Computed values

Co3WNb in Cc | HSE | density of states within about 0.2 eV of the Fermi level 0.476 states/eV per atom
Sb6SeS5 in P1, at 0.5 GPa | r2SCAN+D3(BJ) | longest distance from Se to its first shell of neighbours 3.070 Å | change in volume -2.028 %
TiMn2NiO6 in R3 | r²SCAN | formation energy -2.27 eV/atom
CrLiRb2I6 in P-3m1 | mBJ | calculated band gap 2.07 eV
NaLi2CrO4 in I-42m, at 5 GPa | r²SCAN | density of states within about 0.2 eV of the Fermi level 0.291 states/eV per atom | spin polarisation near the Fermi level 100 % | largest spin moment on one atom 0.993 μB
C6H6N4O2 in P-1, (001) biaxial strain, ε = -3% | HSE06+D3 | longest distance from N to its first shell of neighbours 1.332 Å | strain normal to the (001) plane 3.487 %
Ga2S2Se in R-3m | rev-vdW-DF2 | formation energy -0.57 eV/atom
Mg2SiO4 in C2/m | DFT-LDA | volume 8.9 Å³/atom [measured: Mg2SiO4 (Pnma): volume 10.37 Å³/atom (295 K, diffraction)]
Ru in Fm-3m, (111) biaxial strain, ε = +0.5% | GFN1-xTB (tight binding) | energy relative to the unstrained cell 1.471 meV/atom | mean in-plane stress, positive in tension 2.542 GPa
C3H12AlN in R3m | rVV10 (remark: doubtful) | lattice constant a 9.101 Å
PbSnZr6 in Pm-3 | MACE-MPA-0 (machine-learned potential) | longitudinal speed of sound in a polycrystal 4.219 km/s | transverse speed of sound in a polycrystal 2.260 km/s | elastic Debye temperature 266.5 K
Sb2SeO6 in Ccce | HSE | onset of strong absorption (10 per μm) 3.689 eV | reflectance at 589 nm 19.12 % | refractive index at 589 nm 2.554 | extinction coefficient at 589 nm 0.000 | refractive index at 193 nm 2.702 | extinction coefficient at 193 nm 1.637
Zn3Se2Te in I-4m2, under uniaxial strain of +3% in the [100] direction, other dimensions fixed | Stillinger-Weber (force field) | energy relative to the unstrained cell 8.427 meV/atom | uniaxial stress, positive in tension 3.459 GPa
Sn4Pt3RhLa2 in P-4m2 | r²SCAN | volume 22.5 Å³/atom
zinc-blende SiGe in F-43m | r²SCAN | volume 21.3 Å³/atom
Mo3TiSe7Te in P3m1 | optB88-vdW (remark: doubtful: it includes the strain energy of another functional's geometry) | formation energy -0.67 eV/atom
AlVLa2O6 in P4/mmm | WC | magnetic moment 0.20 μB/atom
Se2S in P1, (001) biaxial strain, ε = -2.4% | HSE06+D3 | volume 31.7 Å³/atom
Ni2PdMoGe2 in P4mm, shear strain of +5.4% between the [110] and [001] directions | rMS-RPBEl | density of states within about 0.2 eV of the Fermi level 0.822 states/eV per atom
ZnCd2PbSe4 in Cm | GGA-PBEsol | formation energy -0.48 eV/atom
ZrCdO3 in R-3c | r²SCAN | volume 13.0 Å³/atom
Mo3Rh4Ni in Cmm2 | vdW-DF-cx (remark: doubtful: it includes the strain energy of another functional's geometry) | formation energy -0.07 eV/atom
theta-TaN in P-6m2 | revTPSS | calculated band gap 0.00 eV [measured: TaN (ε, hexagonal B35): band gap 0 eV (a metal, no gap)]
MoTa3N2 in P3m1 | r2SCAN+rVV10 | volume 13.0 Å³/atom